Se<sub>2</sub>Te<sub>4</sub>Ti<sub>3</sub> [P3m1]; PBE+D3(BJ); atomic volume 23.7 Å^3/atom
HfN<sub>3</sub>TiZr [C2/m]; r2SCAN meta-GGA; atomic volume 11.1 Å^3/atom
Fe<sub>5</sub>Ni [R-3m], biaxial ε<sub>∥</sub> = +1.6%, (11-20) plane; MEAM (force field); atomic volume 13.7 Å^3/atom
LaO<sub>3</sub>Sc [P3m1]; DFT (PBE); atomic volume 14.2 Å^3/atom; vs observed: LaO3Sc (Pnma): volume = 13.31 Å³/atom (diffraction)
Ag<sub>2</sub>O<sub>2</sub>Sr [I4<sub>1</sub>/amd]; r2SCAN meta-GGA; atomic volume 16.7 Å^3/atom
Co<sub>3</sub>PtS<sub>2</sub>Si [R-3m], external pressure of 15 GPa; PET-OMat-S (machine-learned potential); atomic volume 12.3 Å^3/atom
ordered Sn<sub>0.625</sub>Si<sub>0.375</sub> [P-43m]; DFT (PBE); atomic volume 30.0 Å^3/atom
ordered Sn<sub>0.4</sub>Si<sub>0.6</sub> [Imm2], biaxial ε<sub>∥</sub> = -0.5%, (100) plane; DFT-LDA; atomic volume 24.8 Å^3/atom
TiWO5 [I4mm]; vdW-DF; atomic volume 18.0 Å^3/atom
cubic perovskite O<sub>3</sub>SrTi, +1% strain applied along the [110] axis; PW91; atomic volume 12.3 Å^3/atom; vs observed: unstrained O3SrTi (Pm-3m): volume = 11.85 Å³/atom (diffraction)
GeSi<sub>3</sub>Sn<sub>2</sub> [Imm2], +1.6% strain applied along the [001] axis; DFT (PBEsol); atomic volume 24.9 Å^3/atom
Zr [Ibam]; MACE-MPA-0 (machine-learned potential); atomic volume 23.5 Å^3/atom; vs observed: Zr (Im-3m): volume = 23.72 Å³/atom (diffraction)